hcp cobalt metal (applied [11̄00]–[0001] shear of +4.5%) was studied in LDA (VWN), where its computed band gap Eg equals 0.00 eV. When unstrained Co (P63/mmc) is measured, the band gap is 0 eV (a metal, no gap). Within DD-r2SCANH, RbPbSbBr₆ (space group P312, no. 149) is found to have a computed band gap Eg of 4.48 eV. Within SCAN+rVV10, La₂ZnAl₃ (space group R3̄m, no. 166) (keeping the Sc₂ZnAl₃ lattice) is found to have a computed band gap Eg of 0.00 eV. Within AM05, Ga₃Al₂N₅ (space group I4̄m2, no. 119) is found to have a computed band gap Eg of 2.41 eV. Experiment gives Al0.4Ga0.6N (alloy, wurtzite, P63mc) a band gap of 4.22 eV (film, 295 K, optical transmission). Within HISS, PdCoO₂ delafossite (pressure: 2.5 GPa) is found to have a computed band gap Eg of 0.00 eV. Experiment gives PdCoO2 (delafossite, R-3m) at ambient pressure a band gap of 0 eV (metallic, no gap). Within AM05, SrAgSi₃ (space group I4mm, no. 107) is found to have a computed band gap Eg of 0.00 eV. Within r2SCAN, K₄H₂ClBr (space group P2/m, no. 10) (-1.5% (001) biaxial strain) is found to have a computed band gap Eg of 4.14 eV. Within HSEsol, CdCu₂SnTe₃Se (space group Cm, no. 8) is found to have a computed band gap Eg of 0.67 eV. Within r2SCAN, YGe₃ (space group Cmcm, no. 63) (+1.6% (010) biaxial strain) is found to have a computed band gap Eg of 0.00 eV. W₂GaC (space group R3m, no. 160) (+2.4% (0001) biaxial strain) was studied in WC, where its computed band gap Eg equals 0.00 eV. Within r2SCAN0, CdGaSbSe (space group R3m, no. 160) (-2% (0001) biaxial strain) is found to have a computed band gap Eg of 1.69 eV. Within r2SCAN+D3(BJ)-ATM, HfTi₂SiC₄ (space group P3m1, no. 156) (+1.6% (0001) biaxial strain) is found to have a computed band gap Eg of 1.06 eV.